Simulation summary

| crystal | space group | system | experiment | method | result |
|---|---|---|---|---|---|
| Sb<sub>2</sub>Se<sub>3</sub> (antimony triselenide) | Pnma | - | volume 26.92 Å³/atom (diffraction) | LDA | atomic volume 26.1 Å3/atom |
| ordered Sc<sub>0.5</sub>Al<sub>0.5</sub>N | C2/m | [001] axis strained uniaxially by -2% | - | PBEsol | computed direct band gap 1.530 eV |
| GeO<sub>2</sub> (germania) | Cc | - | GeO2 (rutile, P42/mnm): band gap 4.68 eV (10 K, optical absorption) | HSE06@PBE | computed VBM–CBM gap 5.17 eV |
| ordered Cu<sub>2</sub>Sb<sub>0.25</sub>As<sub>0.75</sub> | Amm2 | +1% equibiaxial strain in (010) | - | r²SCAN | longest Cu bond length in the first coordination shell 2.776 Å; ε<sub>⊥</sub> (normal to the (010) plane) -1.058 % |
| WMoSe<sub>3</sub>S | P3m1 | - | - | GFN1-xTB (tight binding) | atomic volume 18.7 Å3/atom |
| LaYO<sub>3</sub> (lanthanum yttrium oxide) | P3m1 | +1.5% axial strain along [0001] at fixed cross-section | - | GW (G0W0@PBE) | computed VBM–CBM gap 5.70 eV |
| ScGaO<sub>3</sub> | C2/m | - | - | r²SCAN | hole effective mass m<sub>h</sub>* harmonically averaged over directions 2.075 m_e |
| SrFeCO<sub>2</sub> | P4/mmm | AFM, alternating (001) planes | - | PBE | atomic volume 11.8 Å3/atom |
| CoNi<sub>3</sub>Ge<sub>2</sub>Si<sub>2</sub> | Pm | +1.2% equibiaxial strain in (001) | - | SevenNet-0 (machine-learned potential) | atomic volume 12.8 Å3/atom |
| Sn<sub>2</sub>GeSiO<sub>8</sub> | Pm | +1.5% biaxial strain in (001), no Poisson relaxation | - | PBEsol | electron effective mass 0.21 m_e |
| Mn<sub>3</sub>GaN (manganese gallium nitride) | Pm-3m | - | a = 3.898 Å (perovskite) | PBEsol | lattice constant a 3.726 Å; volumetric mass density 7.978 g/cm3; average nearest-neighbor distance 2.017 Å; minimum distance from N to its nearest neighbors 1.863 Å; longest N bond length in the first coordination shell 1.863 Å |
| Fe<sub>5</sub>Pd | P-3m1 | - | - | revTPSS | total magnetic moment per atom 2.32 Bohr magnetons per atom |
| cuprite-type silver(I) oxide | - | - | band gap 1.4 eV (direct, approximate) | HSE06 | computed direct band gap 1.218 eV |
| Li2ZnNbO4 | P-6m2 | - | - | PET-OMat-S (machine-learned potential) | elastic stiffness constant C<sub>44</sub> 62.17 GPa |
| TiH (titanium monohydride) | P4<sub>2</sub>/mmc | under 10 GPa pressure | - | LDA | lattice constant a 2.816 Å; c-axis length 4.475 Å; volumetric mass density 4.575 g/cm3; average nearest-neighbor distance 1.798 Å |
| BiTaBr<sub>8</sub> | P2/m | - | - | PET-OMat-S+D3(BJ) (machine-learned potential) | bulk modulus B 14 GPa |
| Pb2ZrTiO6 | P4/mmm | - | - | SevenNet-l3i5 (machine-learned potential) | atomic volume 13.7 Å3/atom |
| LiCaVO<sub>4</sub> | Cmcm | - | - | PBE+U | largest single-site spin moment (m<sub>max</sub>) 0.000 μ_B |
| Co3Cu2 | P3m1 | +2% biaxial strain in the (0001) plane | - | PBEsol | computed VBM–CBM gap 0.00 eV |
| Ti<sub>3</sub>VSi<sub>4</sub> | Pm | under 5 GPa pressure | - | PET-OMat-S (machine-learned potential) | atomic volume 14.0 Å3/atom |
| PtNi3Si4 | R3 | - | - | PBEsol | lattice constant a 6.502 Å; c-axis length 7.919 Å; volumetric mass density 8.309 g/cm3; average nearest-neighbor distance 2.366 Å |
| wurtzite zinc telluride | - | - | ZnTe (F-43m): Poisson's ratio 0.3, longitudinal speed of sound 3.8 km/s (298 K); ZnTe (phase not stated): Debye temperature 220 K (calorimetric, T to 0 limit, from fit to heat capacity data) | PBE+D3(BJ) | elastic stiffness constant C<sub>33</sub> 94.84 GPa; elastic stiffness constant C<sub>44</sub> 18.39 GPa; ν<sub>H</sub> 0.305; longitudinal sound speed in the polycrystalline material 3.764 km/s; transverse wave speed c<sub>T</sub> in a polycrystalline solid 1.992 km/s; Debye temperature (elastic) 217.0 K |
| B<sub>2</sub>AsSb | P-4m2 | +2% equibiaxial strain in (001) | - | LDA | E(ε) − E(0) 9.514 meV per atom; average of the two in-plane principal stresses (tension taken as positive) 4.821 GPa |
| Lu4In4AlGaN10 | Pm | - | - | PET-MAD-S 1.6 (machine-learned potential) | atomic volume 12.0 Å3/atom |